First-principles data

ZrO₂ in C2/c by PBE → volume 13.3 A^3/atom; vs expt.: ZrO2 (P21/c): volume = 11.70 Å³/atom (diffraction)
Rb5Co2O7 in Fmm2 by r²SCAN+U → volume 22.0 A^3/atom
KLiWO4 in P63 by PBE → calculated minimum direct energy gap 4.64 eV
Na₃Lu₅Au₂O₁₀ in R3̄m by HSE06 → calculated E_g 3.69 eV
vacancy-ordered double perovskite Rb₂TeBr₆ by rev-vdW-DF2 → formation energy from the elements -1.08 eV atom⁻¹
NaF₂(BF₄) in P1̄ by r²SCAN → volume 13.4 A^3/atom
PbMnO₂ in Pnma by r²SCAN+U → net magnetic moment μ 0.00 μ_B/atom
Ta₂Ni₂Os in I4/mmm by r²SCAN → volume 14.1 A^3/atom
GeAs2S5 in P21 by HSE06 → calculated E_g 3.26 eV
VF4 in P21/c by r²SCAN+U+rVV10 → ρ 3.49 g/cc, energy above the convex hull of competing phases -37 meV atom⁻¹; vs expt.: density = 3.15 g/cm³ (293 K, pyknometry)
PaHfS₄ in C2/m by r²SCAN+rVV10 (remark: the magnetic order is undecided) → net magnetic moment μ 0.16 μ_B/atom
NbCo₄Pt₅ in Pmmm by r²SCAN → net magnetic moment μ 0.85 μ_B/atom
EuCuAs in P6₃/mmc by r²SCAN+rVV10 → formation energy from the elements -0.99 eV atom⁻¹
TiI2F2 in R3 by r²SCAN+D4 → ρ 4.07 g/cc
MgV₃O₄ in R3̄m by r²SCAN+U → volume 9.8 A^3/atom
HfTiN₂Cl₂ in P2/m by DD-r²SCANH with spin-orbit coupling → calculated E_g 2.48 eV
Ni₆Ga₂C in Fm3̄m by r²SCAN+rVV10 → ρ 8.82 g/cc, energy above the convex hull of competing phases 16 meV atom⁻¹, atomisation energy per atom 5.04 eV atom⁻¹, N(E_F) 0.75 per eV per atom
BeHF in Cmcm by r²SCAN+rVV10 → calculated smallest direct bandgap minus fundamental bandgap of an isolated layer 0.20 eV, monolayer ionization potential 8.03 eV, vacuum potential step across an isolated monolayer 0.00 eV, calculated E_g(monolayer) − E_g(bulk) 0.49 eV, total magnetic moment per area of an isolated single layer 0 μB per nm²
Pb2TiO3(CO3) in R-3 by HSE06 → calculated E_g 1.86 eV
KCrHfO₄ in Pm by r²SCAN+U → volume 14.9 A^3/atom
CsCrBi₂Sb in Pm by r²SCAN → formation energy from the elements -0.17 eV atom⁻¹
KCu₂Mg₂V₃O₁₂ in C2/c by r²SCAN → ρ 3.80 g/cc, energy above the convex hull of competing phases 17 meV atom⁻¹, atomisation energy per atom 5.32 eV atom⁻¹
SrAuGe₃ in I4mm by r²SCAN → volume 21.7 A^3/atom
RuBe in Pm3̄m by PBE → ρ 8.47 g/cc, energy above the convex hull of competing phases 81 meV atom⁻¹, atomisation energy per atom 5.40 eV atom⁻¹, N(E_F) 0.95 per eV per atom